First-principles data

crystal; space group; case; method; remark; result; experimental value
trigonal CTiW; #156; -; DFT (PBEsol); -; formation energy per atom -0.52 eV/atom; -
trigonal ordered Sc₀.₅In₀.₅N; #156; biaxial ε_∥ = -2%, (0001) plane; DFT (PBE); -; mean atomic volume 15.0 Å³/atom; -
perovskite F₃KMg; -; -; PET-MAD-S 1.6+D3(BJ) (machine-learned potential); -; formation energy per atom -3.65 eV/atom; -
GaP; -; biaxial ε_∥ = +0.75%, (001) plane; rSCAN; -; theoretical energy band gap 1.78 eV; unstrained GaP (zincblende, F-43m): band gap = 2.25 eV (300 K)
YScInN3; P3m1; -; WC; -; theoretical smallest valence-to-conduction band gap at the same k-point 1.987 eV; -
YPd2In; Fm-3m; -; DFT (PBEsol); -; "C44 44.13 GPa; Poisson's ratio (Voigt–Reuss–Hill average) 0.368; longitudinal acoustic velocity (polycrystalline average) 4.226 km s⁻¹; transverse sound velocity v_t of the polycrystalline aggregate 1.931 km s⁻¹; θ_D from elastic constants 243.9 K"; -
L10 NiCu; P4/mmm; -; DFT-LDA; -; formation energy per atom 0.05 eV/atom; -
α-Ti; #194; pressurized to 3 GPa; AM05; doubtful; ⟨v_F⟩ 2.657 10⁵ m/s; -
wurtzite BN; -; [11̄00]–[0001] shear strain: +4.5%; DFT (PBEsol); -; "mean nearest-neighbour distance 1.547 Å; minimum distance from N to its nearest neighbors 1.544 Å; distance from nitrogen to the furthest atom in its first coordination sphere 1.579 Å"; -
diamond cubic Si; Fd-3m; -; DFT (PBE); -; mean atomic volume 20.4 Å³/atom; volume = 20.02 Å³/atom (298 K, diffraction)
TiAl3-type Pt₃V; -; -; DFT (PBEsol); -; formation energy per atom -0.47 eV/atom; formation enthalpy = -110 kJ/mol, or -0.284 eV/atom (direct synthesis calorimetry at 1473 K)
2H-S₂Sn; -; pressurized to 6 GPa; PET-OMat-S+D3(BJ) (machine-learned potential); -; mean atomic volume 19.7 Å³/atom; -
tetragonal C₂HfNb; #123; -; DFT (PBEsol); -; θ_D from elastic constants 641.5 K; -
hexagonal C₂VZr; #187; in the VTaC₂ lattice; DFT (PBEsol); -; "basal-plane ρλ 26.23 10⁻¹⁶ Ω m²; c-axis resistivity–mean free path product 9.455 10⁻¹⁶ Ω m²"; -
Pt; -; -; r2SCAN meta-GGA; -; θ_D from elastic constants 210.8 K; Debye temperature = 240 K (fcc)
CuAu-ordered GaAlN2; P-4m2; -; PBE0@PBE; -; theoretical energy band gap 4.83 eV; -
cubic GePtZr; #216; [110] axis strained uniaxially by -1%; HSE06@PBE; -; theoretical energy band gap 1.35 eV; -
BaSrAl8; Cmmm; -; DFT-LDA; -; formation energy per atom -0.26 eV/atom; -
CrB-type CaSi; #63; -; DFT (PBEsol); -; intrinsic resistivity at 300 K 32.1 μΩ cm; resistivity = 282 μΩ cm (polycrystal, 273 K)
OZn; -; -; DFT (PBEsol); -; mean atomic volume 11.9 Å³/atom; volume = 11.90 Å³/atom (293 K, diffraction)
tetragonal GeSiW; #107; -; r2SCAN meta-GGA; -; intrinsic resistivity at 300 K 14.0 μΩ cm; -
AlAs; -; [001] axis strained uniaxially by +1%; DFT (PBEsol); -; "Poisson's ratio (Voigt–Reuss–Hill average) 0.266; longitudinal acoustic velocity (polycrystalline average) 5.802 km s⁻¹; transverse sound velocity v_t of the polycrystalline aggregate 3.276 km s⁻¹; θ_D from elastic constants 381.6 K"; "unstrained AlAs (F-43m): longitudinal speed of sound = 5.7 km/s (approximate, derived from GaAs/AlAs superlattice line frequencies with elastic model, along growth axis, Raman folded acoustic phonons); unstrained AlAs (cubic, F-43m): Debye temperature = 417 K (300 K); unstrained AlAs (zincblende, F-43m): Poisson's ratio = 0.3"
TeZn; -; pressurized to 0.5 GPa; PBEsol on HSE06 bands + SOC; -; "direction-averaged μ_e at 300 K 1448 cm²/(V s); μ_p at 300 K (isotropic average) 175.2 cm²/(V s)"; "TeZn (zinc blende, F-43m) at ambient pressure: hole mobility = 100 cm²/(V s) (approximate); TeZn (zincblende, F-43m) at ambient pressure: electron mobility = 340 cm²/(V s) (300 K, intrinsic)"
Heusler Ni₂ScSn; -; -; DFT (PBEsol); without LO-TO splitting; maximum zone-center phonon frequency (no LO-TO splitting) 248 1/cm; -
B20 AlPt; -; pressurized to 2.5 GPa; DFT (PBEsol); -; "Poisson's ratio (Voigt–Reuss–Hill average) 0.326; longitudinal acoustic velocity (polycrystalline average) 5.038 km s⁻¹; transverse sound velocity v_t of the polycrystalline aggregate 2.559 km s⁻¹; θ_D from elastic constants 352.1 K"; -
rhombohedral GeN₂Zn; #166; biaxial ε_∥ = -3.6%, (0001) plane; PBEsol+D3; -; theoretical energy band gap 1.07 eV; unstrained GeN2Zn (beta-NaFeO2-type orthorhombic, Pna21): band gap = 3.4 eV (powder, UV-vis diffuse reflectance)
rock-salt BaS; #225; biaxial ε_∥ = -0.5%, (001) plane; PBE+D3; -; "hole conductivity effective mass (directional harmonic mean) 0.550 mₑ; strain energy E_s 0.580 meV per atom; mean biaxial stress (tension positive) -0.582 GPa"; -
Ba2SrAl3Ge3H3; R3; -; DFT (PBEsol); -; "longitudinal acoustic velocity (polycrystalline average) 4.790 km s⁻¹; transverse sound velocity v_t of the polycrystalline aggregate 2.969 km s⁻¹; θ_D from elastic constants 358.8 K"; -
hcp Mg; -; -; r2SCAN meta-GGA; doubtful; intrinsic resistivity at 300 K 4.2 μΩ cm; resistivity = 4.46 μΩ cm (hcp, 273 to 293 K)
β-Br₂Sr; #225; -; DFT (PBEsol); -; B_0 32 GPa; -
wurtzite MgTe; #186; -; PW91; -; hole conductivity effective mass (directional harmonic mean) 0.460 mₑ; -
beta-Li₃N; #194; -; r2SCAN meta-GGA; -; theoretical smallest valence-to-conduction band gap at the same k-point 2.659 eV; -